[DFT-PBEsol] ordered Hf0.5Zr0.5B2 (space group Pmmm, #47): enthalpy of formation = -1.1 eV atom⁻¹
[DFT-PBEsol] Zn2OS (space group I-42d, #122) (remark: doubtful): static dielectric constant ε0 = 10
[mTASK] BaHfN2 (space group P4/nmm): computed minimum vertical band gap = 2.305 eV; vs lab value: smallest direct gap 2.18 eV (298 K, diffuse reflectance)
[PBEsol+U+D3(BJ)-ATM] ZnInGaTe2Se2 (space group C2, #5): B0 = 40 GPa